At the HSE06 level, trigonal Ba2MgH6 (P-3m1) shows a ΔEf of -0.52 eV atom⁻¹. According to r2SCAN+rVV10, a Se atom occupying a C lattice site in antifluorite magnesium methanide (1 in 16) (remark: doubtful: the moment doesn't fit the electron count, so bands are partly filled on this k-mesh) has a net μ_spin per cell of 0.876 Bohr magnetons and a maximum spin magnetic moment on a single atom of 0.007 Bohr magnetons. At the PET-MAD-S 1.6 (machine-learned potential) level, a neutral Se vacancy in tetragonal LaSnSe (I4/mmm) (30-atom cell, from the pure elements) shows a formation energy of 3.95 eV. At the r2SCAN level, β-WB (Cmcm) shows a lattice parameter along the a axis of 3.161 Å, a unit cell dimension b of 8.455 Å and a c lattice constant of 3.096 Å. As measured, it has a = 3.135, b = 8.454, c = 3.066 Å (on the paper's own axes). According to N12, a (110)-oriented surface of tetragonal Ti5Pd3 (P4/mmm) (6.1 Å film) (remark: doubtful: it includes the strain energy of another functional's geometry) has an E_surf of 2.04 J m-2. According to r2SCAN, a (11-20)-oriented surface of rhombohedral IrCo2Pt (R-3m) (4.0 Å film) has a calculated band-gap energy of 0.00 eV. According to r2SCAN, cubic ZrTa2 (Fd-3m) has a lattice parameter along the a axis of 7.851 Å. At the HSE06 level, La3Al2Sn2 (Immm) (remark: doubtful: it includes the strain energy of another functional's geometry) shows a ΔEf of -0.79 eV atom⁻¹. At the r2SCAN level, a Pt atom occupying a Mn lattice site in cubic manganese aluminum (Pm-3m) (25% Pt) shows a density of states within about 0.4 eV of the Fermi energy of 0.428 states/eV per atom, a spin polarisation near the Fermi level of -29.54 %, a net μ_spin per cell of 9.677 Bohr magnetons and a maximum spin magnetic moment on a single atom of 3.429 Bohr magnetons. According to MACE-MPA-0 (machine-learned potential), Sc5SbSe4 (Immm) (remark: without LO-TO splitting) has a highest-frequency Γ mode without LO–TO splitting of 267 cm⁻¹. According to r2SCAN+SOC, tetragonal PtPd3 (I4/mmm) has a density of states within about 0.2 eV of the Fermi energy of 1.751 states/eV per atom and a mean Fermi speed of 2.459 10⁵ m/s. According to r2SCAN, a neutral Y vacancy in trigonal SrYPt2P2 (P-3m1) (24-atom cell) has a density of states within about 0.4 eV of the Fermi energy of 0.501 states/eV per atom. According to HSE06, a S atom occupying a N lattice site (site 3 of 3) in orthorhombic Mg2GaPN4 (Pmn2_1) (1 in 16) has a calculated largest Eg near the Fermi energy of 2.976 eV and a calculated HOMO-LUMO gap of 0.000 eV. At the HSE06 level, cubic Sc5AgSe8 (F-43m) shows a ρ_calc of 4.503 g/cm³, an average nearest-neighbour interatomic distance of 2.615 Å, a lattice parameter along the a axis of 11.25 Å and a mean Se–neighbor distance (4 nearest neighbors) of 2.690 Å. At the HISS level, MgZn2Te3 (Cmc21) shows a calculated band-gap energy of 2.77 eV. At the HSE06 level, a Zr atom occupying a Nb lattice site in tetragonal Nb4Co5Sb5 (I-4) (1 in 8) shows a calculated HOMO-LUMO gap of 0.000 eV. According to HSE06+D3(BJ), a P atom occupying a Se lattice site (site 1 of 4) in trigonal TaMoS2Se2 (P3m1) (1 in 12) (remark: doubtful: it includes the strain energy of another functional's geometry) has an energy of substitution of 1.60 eV. At the PBEsol level, monoclinic Pd2AuSn4 (C2/m) shows a cell volume per atom of 21.5 A^3/atom. At the r2SCAN level, a (11-20)-oriented surface of trigonal PdCuSn2 (P-3m1) (6.1 Å film) shows a vacuum work function of 4.25 eV. At the r2SCAN level, the (100) surface of LaRu2Si2N (I4/mmm) (6.1 Å film) shows a calculated band-gap energy of 0.00 eV. At the SOGGA level, a Rh atom occupying a Co lattice site (11-fold site) in hexagonal CaCo6As4 (P-6m2) (1 in 18) shows a density of states within about 0.4 eV of the Fermi energy of 0.677 states/eV per atom. According to sX-LDA, a (11-20)-oriented surface of hexagonal Ca3SeC3 (P-6m2) (10.1 Å film) has a calculated band-gap energy of 0.68 eV. According to PBEsol, tetragonal Hf2MoPd (P4/mmm) has a lowest ω_opt(Γ) (< 0 if imaginary) of 82.06 cm⁻¹. According to PET-OMat-S (machine-learned potential), the (100) surface of ScGeTe (P4/nmm) (17.2 Å film) has an E_surf of 0.86 J m-2. According to r2SCAN, a (10-11)-oriented surface of rhombohedral Li2SrAg2P2 (R-3m) (11.0 Å film) has an electron affinity of 3.00 eV. According to r2SCAN-L, trigonal RuCoPbO6 (P312) has a density of states within about 0.4 eV of the Fermi energy of 0.466 states/eV per atom, a spin polarisation near the Fermi level of 37.46 % and a maximum spin magnetic moment on a single atom of 0.927 Bohr magnetons. At the HSE06 level, a neutral B-on-Al antisite (site 1 of 2) in GaAl2B3N6 (Pm) (24-atom cell) shows a calculated largest Eg near the Fermi energy of 4.021 eV and a calculated HOMO-LUMO gap of 4.021 eV. According to PBEsol, MgAg2SiTe3S (Cm) has a bulk modulus K of 49 GPa. At the PBEsol level, a (10-10)-oriented surface of trigonal Ru3Ir2Co (P-3m1) (4.6 Å film) shows a density of states within about 0.2 eV of the Fermi energy of 1.560 states/eV per atom, a spin polarisation near the Fermi level of 6.76 % and a maximum spin magnetic moment on a single atom of 1.542 Bohr magnetons. At the optPBE-vdW level, a (010)-oriented surface of double perovskite La2NiTiO6 (11.1 Å film) (remark: doubtful) shows an electron affinity of 4.40 eV. According to PBE0, a Ge atom occupying a B lattice site (site 2 of 2) in triclinic LiZnBO3 (P-1) (1 in 8) (remark: doubtful) has a calculated largest Eg near the Fermi energy of 2.862 eV. At the HSE06 level, tetragonal RhCo2Ni2Al5 (P4/mmm) (remark: doubtful: it includes the strain energy of another functional's geometry) shows a ΔEf of -0.78 eV atom⁻¹.